* orthorhombic BaBiO2Br (Cmcm): DFT (PBE) calculated least direct gap 3.19 eV
* ZrMnIr2 (Pmmm): r2SCAN meta-GGA bulk modulus 206 GPa
* tetragonal Sr2NiRhO6 (I4/m): r2SCAN+U largest atomic moment 1.69 μB
* orthorhombic KCoCl3 (Pnma): r2SCAN+U+rVV10 density 3.01 g/cm³, energy above competing phases 25 meV/atom
* monoclinic SrSbAs (P21/m): r2SCAN+rVV10 formation energy -0.89 eV/atom
* triclinic K3Ag2Cu2O8 (P-1): r2SCAN meta-GGA share of O p in the states at the Fermi level 76 %
* tetragonal Li5Mg2Ge (P4/mmm): HSE06 hybrid DFT volume 17.5 Å³/atom
* rhombohedral Ca2NI (R-3m): DFT (PBE) formation energy -1.17 eV/atom
* cubic silver(II) fluoride (AgF2) (Pa-3): DFT (PBE) magnetic moment 0.33 μB/atom
* Al2TeS2 (Cc): HSEsol formation energy -0.93 eV/atom
* BaAu2Se2 (Fmmm): r2SCAN meta-GGA volume 26.8 Å³/atom
* cubic Fe3CoN (Pm-3m): r2SCAN meta-GGA largest atomic moment 2.54 μB, magnetisation 2.16 T, size of the spin polarisation at Fermi level 83 %, lead of parallel spins over the best other order 94 meV per magnetic atom
* monoclinic Rb3GdBr6 (C2): r2SCAN+rVV10 calculated least direct gap 3.72 eV
* orthorhombic indium niobate (InNbO4) (Pnc2): r2SCAN+U magnetic moment 0.00 μB/atom
* monoclinic Co2VO5 (C2/c): r2SCAN+U largest altermagnetic splitting 0.39 eV, mean altermagnetic splitting 0.104 eV, lead of the best altermagnetic order over the best other 27.6 meV per magnetic atom
* tetragonal Pb2FeMoO6 (I4mm): r2SCAN+rVV10 volume 12.5 Å³/atom
* rhombohedral TlGeI3 (R3c): r2SCAN meta-GGA magnetic moment 0.00 μB/atom
* K9V2P4F5 (Fmm2): r2SCAN meta-GGA (remark: the magnetic order is undecided) largest atomic moment 1.13 μB, magnetisation 0.05 T, size of the spin polarisation at Fermi level 100 %, lead of parallel spins over the best other order 0.0 meV per magnetic atom
* monoclinic Na2MnSe3 (C2/m): r2SCAN+rVV10 magnetic moment 0.00 μB/atom
* TlBiInF7 (Cm): HSE06 hybrid DFT calculated band gap 3.70 eV
* tetragonal BaPtSi3 (I4mm): r2SCAN+rVV10 magnetic moment 0.00 μB/atom
* tetragonal MnAu4 (I4/m): r2SCAN meta-GGA bulk modulus 142 GPa
* RbAgHfTe3 (Cmcm): r2SCAN+rVV10 volume 31.1 Å³/atom [measured: RbAgHfTe3 (P21/m): volume 31.51 Å³/atom (diffraction)]
* zincblende beryllium oxide: r2SCAN meta-GGA magnetic moment 0.00 μB/atom
* orthorhombic Cs2TiS3 (Cmcm): HSE06 hybrid DFT calculated band gap 2.23 eV
* hexagonal LiScTl (P63/mmc): r2SCAN meta-GGA shear modulus 31 GPa, Young's modulus 77 GPa
* tetragonal K2PdH4 (I4/mmm): r2SCANh calculated band gap 3.76 eV
* tetragonal rubidium tetrafluoroborate (RbBF4) (I41/amd), shells: F 2p: PBE-1/2 on F 2p band gap in PBE-1/2 on F 2p 12.06 eV
* cubic Hf4Os7Si6 (Im-3m): DFT (PBE) magnetic moment 0.00 μB/atom
* monoclinic NaTiF4 (P21/c): r2SCAN+U largest atomic moment 0.69 μB, magnetisation 0.00 T, lead of parallel spins over the best other order -6 meV per magnetic atom
* tetragonal Rb2AuAlAs2 (P42/m): r2SCAN meta-GGA volume 30.6 Å³/atom
* orthorhombic (NO2)BiF6 (Cmmm): r2SCAN+rVV10 energy to give off O2 1.87 eV per molecule, mass that the first step gives off as O2 8.7 %